compound  symmetry  case  method  remark  result  experiment
niobium dioxide  Pa-3  -  revPBE  doubtful: it includes the strain energy of another functional's geometry  energy of formation -2.1 eV/atom  NbO2 (I41/a): formation enthalpy -796.2 kJ/mol (298 K)
WMoS2Se2  P-6m2  +3% (0001) biaxial strain  GFN1-xTB (tight binding)  doubtful: the gap is so narrow that the bands may be crossed or inverted  calculated band gap 0.1 eV  WMoS2Se2 (alloy, P63/mmc): optical gap 1.74 eV (nanostructure, UV-Vis absorbance)
WPb2  P6_222  -  DFT-PBEsol  -  volume 22 Å³/atom  -
thallium arsenic selenide  R3m  under 2 GPa  PET-MAD-S 1.6 (machine-learned potential)  -  volume 28 Å³/atom  Tl3AsSe3 (R3m) at ambient pressure: volume 28.50 Å³/atom (diffraction)
aluminum nitride  -  +1% biaxial strain parallel to (0001), zero out-of-plane strain  DFT-PBE  -  calculated smallest direct gap 3.963 eV  unstrained AlN (2H, P63mc): band gap 6.2 eV (300 K)
sodium thioarsenate  P-43m  -  SevenNet-l3i5 (machine-learned potential)  -  volume 42 Å³/atom  -
WCr2B3  Amm2  -  DFT-PBE  -  volume 9 Å³/atom  -
Ti2CrFeO6  P1  -  DFT (r2SCAN)  -  largest spin moment on one atom 3.590 μB  -